rSCAN gives Tl8SeS4Te3 [Cmm2, no. 35] (remark: doubtful: the gap is so narrow that the bands may be crossed or inverted) a calculated min. direct gap of 0.377 eV.

LDA+U gives Y2HfTiO7 [Cm, no. 8] (-3% biaxial strain parallel to (010), zero out-of-plane strain) a calculated band gap of 4.30 eV.

GLLB-SC predicts that Sr2HfTiO6 [P4/mmm, no. 123] (-1% [100] uniaxial strain) has an effective mass of electrons of 0.91 m₀.

PBEsol predicts that ZnSiN2 [R-3m, no. 166] has a direction-averaged hole mass m_h (harmonic mean) of 0.667 m₀.

r²SCAN gives cubic SrTiO3 a volume per atom of 11.9 Å³/atom. In the lab, SrTiO3 (Pm-3m) shows a volume of 11.91 Å³/atom (diffraction).

LAK gives InGaSb2 [Pmmn, no. 59] a DOS within ~0.2 eV of E_F of 0.364 states/eV per atom.

PBEsol gives WTi3C4 [R-3m, no. 166] (-1% biaxial strain parallel to (0001)) a strain along the (0001) plane normal of 0.640 %.

r²SCAN predicts that LiZnAuSn [F-43m, no. 216] (P = 3 GPa) has a volume per atom of 16.8 Å³/atom.

PBE+D3(BJ) gives montroydite (HgO) [Pnma] (+0.75% shear strain between [001] and [100]) a calculated band gap of 1.10 eV. In experiments on unstrained HgO (Pnma), the band gap is 2.2 eV.

PBE predicts that InGaO3 [R-3, no. 148] (+3.6% biaxial strain parallel to (0001)) has a volume per atom of 12.1 Å³/atom. As measured, unstrained InGaO3 (P63/mmc) has a volume of 11.42 Å³/atom (diffraction).

r2SCAN+D3(BJ) predicts that B1 AgCl (+2% biaxial strain parallel to (001), zero out-of-plane strain) has an energy relative to the unstrained structure of 5.291 meV per atom and a mean in-plane stress σ_∥ (positive = tensile) of 2.102 GPa.

LDA gives Hf2NS [Pmm2, no. 25] a DOS within ~0.2 eV of E_F of 0.462 states/eV per atom and an average electron speed at the Fermi level of 3.812 10⁵ m/s.

GFN1-xTB (tight binding) predicts that Ga2AlAs3 [P-4m2, no. 115] (+1.5% biaxial strain parallel to (110)) has a volume per atom of 23.5 Å³/atom.

r²SCAN gives a two-dimensional structure of PdNb2Te6 (ε_biax = +1.5% in plane) a DOS within ~0.2 eV of E_F of 0.269 states/eV per atom, an energy relative to the unstrained structure of 3.270 meV per atom and a mean in-plane 2D stress (positive = tensile) of 0.928 N/m.

PBE+D3(BJ) gives tetragonal GeS2 [I-42d, no. 122] (-0.5% biaxial strain parallel to (110)) an effective mass of electrons of 0.71 m₀.

r2SCAN+D3(BJ) gives Sc4SeTe5 [Cm, no. 8] (P = 4 GPa) a calculated min. direct gap of 0.370 eV.